MACE-MPA-0 (machine-learned potential) predicts that rhombohedral Cd1 Mg1 O6 Sn2 in R3 has a G_H of 56.48 GPa, a VRH-averaged elastic modulus E of 148.6 GPa, an elastic modulus C11 of 258.4 GPa, an elastic modulus C12 of 120.7 GPa, an elastic modulus C13 of 75.40 GPa and an elastic modulus C33 of 181.8 GPa.
DFT (PBEsol) gives rhombohedral Cd1 Ge1 O6 Sn1 Zn1 in R3 a reciprocal of the direction-averaged inverse hole effective mass of 2.408 m₀.
DFT (PBE) predicts that a 2D slab of Pt1 Se4 Sn1 has a theoretical band gap E_g of 0.85 eV.
MACE-MPA-0 (machine-learned potential) gives tetragonal Ge1 Pd1 Si1 in P4/nmm a lowest Γ-point phonon frequency excluding acoustic modes (imaginary reported as negative) of -143.7 cm^-1.
PBE+D3(BJ) predicts that GaNbTe4 in P2/m has a volume of 27.0 Å3/atom.
When unstrained Fe2O3 (α (hematite), R-3c) is measured, the saturation moment per atom is 0.002 μB (in a saturating field, along perpendicular to [111], weak ferromagnetic moment of canted antiferromagnet). revPBE predicts that rhombohedral ferric oxide in R3̄c (under biaxial strain of -3% in the (0001) plane) has a net magnetization of 0.40 Bohr magnetons per atom.
DFT (PBE) gives monoclinic Al2 Pt1 Rh1 in C2/m (remark: doubtful: it includes the strain energy of another functional's geometry) an E_f of -0.76 eV per atom.
r2SCAN meta-GGA predicts that hexagonal B2 Co3 Zr1 in P6/mmm (ε = +2% along [112̄0], all other strain components zero) has a theoretical band gap E_g of 0.00 eV.
DFT-LDA gives orthorhombic Ag2 As1 Bi1 K4 in Amm2 (under biaxial strain of +3% in the (001) plane) a theoretical band gap E_g of 0.85 eV.
DFT (PBE) gives CaSn in Cmcm (-2% uniaxial strain along [001]) (remark: doubtful) an average electron speed at the Fermi level of 3.970 10⁵ m/s.
DFT (PBEsol) gives RhCuAl4 in I422 (+2% uniaxial strain along [001]) an a-axis length of 5.966 angstrom, a unit-cell parameter c of 5.090 angstrom, a ρ_calc of 5.029 g/cm³, a mean distance to the closest neighbouring atom of 2.558 angstrom, a shortest Al–neighbor distance in the first coordination shell of 2.564 angstrom and a distance from aluminum to the furthest atom in its first coordination sphere of 3.224 angstrom.
DFT (PBEsol) predicts that hexagonal rubidium graphite in P6/mmm (under biaxial strain of -1.5% in the (0001) plane) (remark: doubtful) has a density of states within about 0.2 eV of the Fermi energy of 0.233 states/eV per atom.
PBE+U gives monoclinic F6 O1 Sr2 V1 in Cc a net magnetization of 0.10 Bohr magnetons per atom.
revTPSS predicts that WTaCSi in R3m has a density of states within about 0.2 eV of the Fermi energy of 0.713 states/eV per atom and an average electron speed at the Fermi level of 4.195 10⁵ m/s.
CHGNet 0.3.0 (machine-learned potential) predicts that zhangpeishanite (BaFCl) (same cell size and shape as BaFBr) (remark: without LO-TO splitting) has a highest phonon wavenumber at q = 0 (without LO–TO splitting) of 212 cm^-1.
PET-MAD-S 1.6 (machine-learned potential) gives tetragonal Cd3 S2 Se1 in I4̄m2 an elastic modulus C44 of 22.04 GPa, a Poisson's ratio (Voigt–Reuss–Hill average) of 0.381, a polycrystalline longitudinal sound velocity of 3.889 km s⁻¹, a transverse acoustic velocity v_T in polycrystalline form of 1.707 km s⁻¹ and a Debye temperature Θ_D from the average sound velocity of 192.6 K.
r2SCAN+rVV10 predicts that monoclinic ordered NiSi₀.₂₅Ge₀.₇₅ in Cm has a density of states within about 0.2 eV of the Fermi energy of 0.341 states/eV per atom.
r2SCAN meta-GGA predicts that orthorhombic Bi1 O4 Se2 Y3 in Amm2 (under biaxial strain of +0.5% in the (010) plane) has a distance from yttrium to the furthest atom in its first coordination sphere of 2.254 angstrom and an out-of-plane strain normal to (010) of -0.272 %.
DFT (PBEsol) predicts that orthorhombic Ca1 Cu1 Mg1 O3 in Imm2 has a density of states within about 0.2 eV of the Fermi energy of 0.118 states/eV per atom.
DFT (PBE) gives LiNaClBr in R3m (+1.5% biaxial strain in the (0001) plane) a volume of 22.5 Å3/atom.
DFT (PBEsol) predicts that orthorhombic ordered AgCl₀.₅Br₀.₅ in Amm2 (same cell size and shape as In₂ClBr) has a mean distance to the closest neighbouring atom of 2.551 angstrom and an average distance from the Ag site to its first coordination shell of 3.342 angstrom.
When Co (Fm-3m) is measured, the C12 is 160 GPa (298 K), the C44 is 92 GPa (298 K) and the Poisson's ratio is 0.337 (β (fcc), 298 K). When Co (cubic close-packed (fcc), nanocrystalline, Fm-3m) is measured, the ordered moment is 1.8 μB (film, 21.6 nm, for Co, 300 K, SQUID magnetometry). When Co (hcp, P63/mmc) is measured, the longitudinal speed of sound is 5730 m/s (293 K) and the transverse speed of sound is 3037 m/s (polycrystal). DFT (PBE) predicts that cubic cobalt in Fm3̄m has an elastic modulus C12 of 187.2 GPa, an elastic modulus C44 of 145.3 GPa, a maximum spin magnetic moment on a single atom of 1.696 μ_B, a Poisson's ratio (Voigt–Reuss–Hill average) of 0.307, a polycrystalline longitudinal sound velocity of 6.319 km s⁻¹ and a transverse acoustic velocity v_T in polycrystalline form of 3.335 km s⁻¹.
HSE06@PBE predicts that monoclinic ordered Al₀.₇₅In₀.₂₅N in Cm (uniaxial [010] strain of -1.5%) has a theoretical band gap E_g of 3.43 eV.
PET-OMat-S+D3(BJ) (machine-learned potential) gives Ag2CeAs2 in P-3m1 (-0.5% biaxial strain in the (10-10) plane) a lowest Γ-point phonon frequency excluding acoustic modes (imaginary reported as negative) of 79.29 cm^-1.